[r²SCAN+SOC] ZrTi3N2 [Amm2, No. 38]: density of states within about 0.2 eV of the Fermi energy = 0.455 states/eV per atom
[AM05] Mg3In [P63/mmc]: density of states within about 0.4 eV of the Fermi energy = 0.413 states/eV per atom
[GGA-PBEsol] K4TlInCl6 [C2/m, No. 12]: aggregate shear-wave velocity V_S = 1.691 km/s, θ_D from elastic constants = 179.7 K
[SevenNet-l3i5 (machine-learned potential)] CsK2AsO4 [I-42m, No. 121]: volume = 21.3 Å^3/atom
[rMS-RPBEl] BaPd4BiP2 [P4/mmm, No. 123], neutral Pd-site vacancy (VPd), simulation box of 32 atoms: density of states within about 0.4 eV of the Fermi energy = 0.542 states/eV per atom
[r²SCAN] Sc2NiCu6 [C2/m, No. 12], (100)-oriented surface, d_slab = 10.9 Å: density of states within about 0.2 eV of the Fermi energy = 0.474 states/eV per atom
[PBEsol+DMFT] L12 MnPt3 [Pm-3m, No. 221], Ir incorporated on the Pt sublattice (IrPt), doped with 16.7% iridium: maximum PM-phase persistent d-shell moment = 3.774 μ_B, largest instantaneous d-shell magnetic moment = 3.913 μ_B
[r²SCAN] Al4GaSb3Se3 [Pmm2, No. 25]: volume = 28.3 Å^3/atom
[HISS] Hf7C3 [R-3m, No. 166], neutral Hf-site vacancy (VHf) (site 1 of 4), simulation box of 30 atoms: density of states within about 0.4 eV of the Fermi energy = 0.435 states/eV per atom
[MS2] LiScI4 [C2/m, No. 12], 2D sheet, 2-layer-thick film: ionization potential = 6.36 eV
[r²SCAN+SOC] Pd2AsTe [P-6m2, No. 187]: volume = 19.7 Å^3/atom
[DD-r²SCANH] Fr2KAlCl6 [Fm-3m], Na substituting for K, 1 in 4: theoretical maximum gap around the Fermi energy = 7.770 eV, theoretical HOMO-LUMO gap = 7.770 eV
[HSE] SrTcO3 [C2/m, No. 12]: length of lattice vector a = 12.60 Å, b lattice parameter = 5.785 Å, lattice parameter c = 4.240 Å
[GGA-PBEsol] Co25Pb2 [I4/mmm, No. 139], middle dopant–dopant configuration: density of states within about 0.4 eV of the Fermi energy = 1.050 states/eV per atom, degree of spin polarisation around E_F = -55.08 %, largest single-site spin moment (m_max) = 1.710 μ_B
[GGA-PBEsol] Ge2Si5C [Amm2, No. 38]: length of lattice vector a = 3.666 Å, b lattice parameter = 7.481 Å, lattice parameter c = 10.51 Å
[SevenNet-l3i5 (machine-learned potential)] CuI2Br [P21/m]: ΔE_f = -0.26 eV atom⁻¹
[SG4] LaPtGe2 [Cmcm, No. 63], (001)-oriented surface, d_slab = 8.8 Å: density of states within about 0.2 eV of the Fermi energy = 0.505 states/eV per atom
[MACE-MPA-0 (machine-learned potential)] Fe4AsP3Se4 [P1]: ΔE_f = -0.37 eV atom⁻¹
[r²SCAN+D3(BJ)] TiS2 (titanium disulfide) [C2/m, No. 12], 2D sheet, 3-layer-thick film: electron affinity = 5.89 eV
[r²SCAN] MgMnPd14 [P4/mmm], neutral Pd vacancy (site 2 of 5), 32-atom cell: density of states within about 0.4 eV of the Fermi energy = 0.985 states/eV per atom, degree of spin polarisation around E_F = -15.90 %, net spin magnetisation per cell = 15.19 μ_B, largest single-site spin moment (m_max) = 4.278 μ_B
[GGA-PBEsol] MgYSc2Zn4 [R-3m, No. 166], La incorporated on the Y sublattice (LaY), doped with 14.3% lanthanum: density of states within about 0.4 eV of the Fermi energy = 0.662 states/eV per atom
[HSE] scheelite yttrium niobate: theoretical VBM–CBM gap = 5.58 eV [observed: YNbO4 (monoclinic fergusonite, C2/c): band gap = 4.56 eV (powder, 300 K, diffuse reflectance)]
[r²SCAN+D3(BJ)] Sb4ScBi3Se6Te6 [Pm, No. 6]: volume = 30.3 Å^3/atom
[MACE-MPA-0 (machine-learned potential)] Tl2SeCl2Br4 [I4/m] (remark: without LO-TO splitting): maximum zone-center phonon frequency (no LO-TO splitting) = 243 cm-1
[r²SCAN] SnPd7Te8 [P2/m, No. 10], middle dopant–dopant configuration: density of states within about 0.4 eV of the Fermi energy = 0.524 states/eV per atom
[GGA-PBEsol] TiCoAl [P-62m, No. 189], (10-10)-oriented surface, d_slab = 8.0 Å: density of states within about 0.2 eV of the Fermi energy = 0.971 states/eV per atom, largest single-site spin moment (m_max) = 0.000 μ_B
[r²SCAN-L] Sc3PdNi2 [P4/mmm, No. 123]: density of states within about 0.4 eV of the Fermi energy = 0.681 states/eV per atom
[mBEEF] NbMo3S6Se2 [Pm, No. 6], Sb incorporated on the Se sublattice (SbSe) (next to 1 Mo and 2 Nb), 1 out of 4 (remark: doubtful: it includes the strain energy of another functional's geometry): energy of substitution = 1.64 eV
[optPBE-vdW] Sc6Ge2PS3 [C2/m, No. 12], neutral S on the Ge site (SGe), pure-element reservoirs, 36-atom supercell (remark: doubtful: it includes the strain energy of another functional's geometry): energy of formation = -2.59 eV
[GGA-PBEsol] K2MgSnS4 [I-42m, No. 121]: single-crystal elastic constant C33 = 91.30 GPa, single-crystal elastic constant C44 = 10.93 GPa, highest phonon frequency at q = 0 for the cell used in the calculation = 364.3 cm-1, Poisson's ratio (Hill) = 0.256, polycrystalline P-wave velocity = 3.977 km/s, aggregate shear-wave velocity V_S = 2.278 km/s
[PBEsol+DMFT] ScRh2Pt [P4/mmm], Ag substituting for Rh, 6.25% Ag: maximum PM-phase persistent d-shell moment = 0.114 μ_B, largest instantaneous d-shell magnetic moment = 1.240 μ_B
[HSE] AuSn [Pnma, No. 62], (110)-oriented surface, d_slab = 9.9 Å (remark: doubtful): density of states within about 0.2 eV of the Fermi energy = 0.318 states/eV per atom